## tetragonal Ag3CuAl2(1 1 0) [P4mm], 4.3 Å thick film
r2SCAN results
⟨dNN⟩: 2.574 Å
distance between the top and bottom atomic planes of the slab: 2.724 Å
shortest interatomic contact: 2.442 Å

## stannite Cu2ZnGeS4 [I-42m], Ir substituting for Cu, 1 in 8
rMS-RPBEl results
remark: doubtful: the moment doesn't fit the electron count, so bands are partly filled on this k-mesh
net spin magnetic moment per cell: 0.666 μ_B
maximum spin magnetic moment on a single atom: 0.343 μ_B

## L12 MnNi3 [Pm-3m]
vdW-DF results
N(E) within ~0.2 eV of EF: 1.030 states/eV per atom
mean Fermi speed: 2.355 10⁵ m/s
spin polarization around the Fermi energy: 8.66 %
maximum spin magnetic moment on a single atom: 3.154 μ_B
measured: ordered moment = 3.18 μB (powder, for Mn, ordered, W = 0.905, neutron diffraction)

## hexagonal PbTe(11-20) [P63/mmc], 9.0 Å thick film
r2SCAN results
⟨dNN⟩: 3.075 Å
distance between the top and bottom atomic planes of the slab: 7.037 Å
shortest interatomic contact: 3.062 Å

## Co4Pt5Zn [P4/mmm], (110) surface, 3.8 Å film
r2SCAN results
work function φ: 5.1 eV

## Ti2MoAl [P4/mmm], (110) surface, 9.1 Å film
r²SCAN+SOC results
work function φ: 4.6 eV

## cubic antiperovskite Ca3GeO [Pm-3m], Cl substituting for O, 1 in 8
HSE06 results
computed max. energy gap near EF: 0.267 eV
net spin magnetic moment per cell: 1.001 μ_B
maximum spin magnetic moment on a single atom: 0.014 μ_B
measured: Ca3GeO (Imma): optical gap = 0.8 eV (from a Tauc plot for a direct gap, at room temperature, by diffuse reflectance, on a pressed powder)

## gamma-PdCl2 [P21/c]
rev-vdW-DF2 results
effective mass of electrons: 0.62 m₀

## orthorhombic PtAu5(0 1 0) [Cmmm], 6.0 Å thick film
HSE06 results
work function φ: 4.9 eV

## tetragonal MnAlSi(1 1 0) [I4mm], 8.5 Å thick film
r2SCAN results
maximum spin magnetic moment on a single atom: 2.520 μ_B

## rhombohedral ordered InTe0.5Se0.25S0.25 [R3m], I incorporated on the Te sublattice (ITe) (site 2 of 2), substituted fraction x = 1/8
LDA results
remark: doubtful: it includes the strain energy of another functional's geometry
energy of substitution: 0.1 eV

## rhombohedral CoPdGe4 [R-3m]
r2SCAN results
a-axis length: 3.974 Å
unit-cell parameter c: 21.46 Å